Calculated properties

Task: estimate the DFT-r2SCAN result for CoCeB4 (Pbam).
Answer: G 158.8 GPa and elastic modulus 376 GPa

Q: What does DFT-r2SCAN give for Hf5Mg3B8 (P-3m1)?
A: The G is 100.2 GPa and the elastic modulus is 242 GPa.

Task: estimate the r²SCAN+U result for TiFe3O6 (Cm).
Answer: G 47 GPa and elastic modulus 128 GPa

Task: estimate the r²SCAN+rVV10 result for Sn3ZnSb2 (Pmma).
Answer: G 25 GPa and elastic modulus 64 GPa

Q: What does DFT-r2SCAN give for HB3O5 (P21)?
A: The G is 140 GPa and the elastic modulus is 326 GPa.

In experiments on MgSiO3 (R-3), the shear modulus is 132 GPa (single crystal, Brillouin spectroscopy at room conditions). In experiments on MgSiO3 (phase not stated), the Young's modulus is 90 GPa (ceramic).
Task: estimate the DFT-PBEsol result for akimotoite (MgSiO3).
Answer: G 124 GPa and elastic modulus 308 GPa

Task: estimate the r²SCAN+U result for Fe3CuO6 (Ia-3).
Answer: G 78 GPa and elastic modulus 207 GPa

Task: estimate the DFT-r2SCAN result for NaNiF3 (Pnma).
Answer: G 39 GPa and elastic modulus 101 GPa

Q: What does DFT-r2SCAN give for AuMn3 (P63/mmc)?
A: The G is 54 GPa and the elastic modulus is 137 GPa.

Q: What does r²SCAN+U+rVV10 give for Rh2GaFeCu2O7 (R3m)?
A: The G is 51 GPa and the elastic modulus is 141 GPa.

Task: estimate the r²SCAN+U result for MoO3 (I23).
Answer: G 31.8 GPa and elastic modulus 76 GPa

Task: estimate the r²SCAN+U+rVV10 result for WMn2ZnO6 (R3).
Answer: G 58 GPa and elastic modulus 154 GPa

Q: What does r²SCAN+U give for V2Fe4CdO12 (P63/mmc)?
A: The G is 42 GPa and the elastic modulus is 116 GPa.

Task: estimate the r²SCAN+U result for AlFe8Cu3O16 (P-4m2).
Answer: G 50 GPa and elastic modulus 138 GPa

Q: What does DFT-r2SCAN give for beta-MnO2?
A: The G is 119 GPa and the elastic modulus is 308 GPa.

Task: estimate the DFT-r2SCAN result for Fe3MoLu2 (P63/mmc).
Answer: G 33 GPa and elastic modulus 90 GPa

Q: What does DFT-r2SCAN give for Be7SiB2C2 (Fd-3m)?
A: The G is 217 GPa and the elastic modulus is 470 GPa.

Task: estimate the DFT-r2SCAN result for NiAs-type MnSe (P63/mmc).
Answer: G 33 GPa and elastic modulus 86 GPa

Task: estimate the r²SCAN+rVV10 result for ordered In0.5Ga0.5Sb0.5As0.5 (P3m1).
Answer: G 26 GPa and elastic modulus 68 GPa

Task: estimate the DFT-r2SCAN result for FeMo2B2 (P4/mbm).
Answer: G 188 GPa and elastic modulus 463 GPa

Q: What does r²SCAN+U give for Mn7Ni2Mg11Ge10O40 (R-3m)?
A: The G is 91 GPa and the elastic modulus is 234 GPa.

Task: estimate the DFT-r2SCAN result for PtFe2MnB2 (I41md).
Answer: G 99 GPa and elastic modulus 256 GPa

Q: What does DFT-r2SCAN give for ordered K0.5Na0.5RuO3 (P4/mmm)?
A: The G is 104 GPa and the elastic modulus is 265 GPa.

Task: estimate the DFT-r2SCAN result for AlFeSi2 (Cmcm).
Answer: G 99 GPa and elastic modulus 247 GPa

Task: estimate the DFT-r2SCAN result for SnY2Se4 (R-3m).
Answer: G 13 GPa and elastic modulus 33 GPa

Measurements on NbYBa2O6 (Fm-3m) find a Young's modulus of 217 GPa (nanoindentation).
Task: estimate the DFT-r2SCAN result for double perovskite NbYBa2O6.
Answer: G 85 GPa and elastic modulus 214 GPa

Q: What does DFT-r2SCAN give for Sc2Be6C4O (R-3m)?
A: The G is 185 GPa and the elastic modulus is 422 GPa.

Task: estimate the DFT-r2SCAN result for VCrCu2O4 (P2/m).
Answer: G 54 GPa and elastic modulus 147 GPa

Q: What does DFT-r2SCAN give for Pt3BiO4 (Pm-3n)?
A: The G is 18.7 GPa and the elastic modulus is 54.3 GPa.

Task: estimate the DFT-PBEsol result for Zn11Y (Pm-3m).
Answer: G 57 GPa and elastic modulus 143 GPa

Task: estimate the r²SCAN+U result for MgFe3O4 (Pmn21).
Answer: G 29 GPa and elastic modulus 83 GPa

Task: estimate the DFT-r2SCAN result for K3Ti4C8N16 (P-3m1).
Answer: G 24 GPa and elastic modulus 63 GPa